{"formula": "rhombohedral perovskite potassium niobate", "case": "biaxially strained by +1.6% in the (0001) plane", "xc": "GW (G₀W₀@PBE)", "calculated smallest direct gap [eV]": 5.042}
{"formula": "AgMnP2O7", "sg": "No. 4", "xc": "DFT (r2SCAN)", "net moment [μB/atom]": 0.4}
{"formula": "H4AlNF4", "sg": "I4/mcm", "xc": "PBE+D3(BJ)", "energy of formation [eV/atom]": -2.0}
{"formula": "NaAgBr2", "sg": "No. 123", "xc": "DFT-PBEsol", "lowest optical phonon at the zone centre (negative if imaginary) [cm⁻¹]": 35.13, "mean electronic relative permittivity": 4.689, "long-wavelength refractive index (mean over directions)": 2.166, "birefringence (extraordinary less ordinary index)": 0.005}
{"formula": "MnPd2", "sg": "No. 62", "case": "+1.5% [001] uniaxial strain", "experiment": "unstrained MnPd2 (orthorhombic, Pnma): ordered moment 4 μB (powder, for Mn, sample with 32 at% Mn, neutron diffraction)", "xc": "DFT-PBE", "density of states within about 0.4 eV of the Fermi level [states/eV per atom]": 0.550, "largest spin moment on one atom [μB]": 3.697}
{"formula": "L12 PtCu3", "experiment": "formation enthalpy -43.2 kJ/mol, or -0.112 eV per atom", "xc": "DFT (r2SCAN)", "energy of formation [eV/atom]": -0.2}
{"formula": "ordered Sn0.5Ge0.5Te2", "sg": "No. 36", "case": "biaxially strained by +1.5% in the (010) plane", "xc": "DFT (LDA)", "density of states within about 0.4 eV of the Fermi level [states/eV per atom]": 0.430}
{"formula": "Mn3Pt", "sg": "No. 115", "case": "biaxially strained by -1.5% in the (001) plane", "experiment": "unstrained Mn3Pt (Pm-3m): volume 14.08 Å³/atom (diffraction)", "xc": "DFT-PBEsol", "volume [Å³/atom]": 12}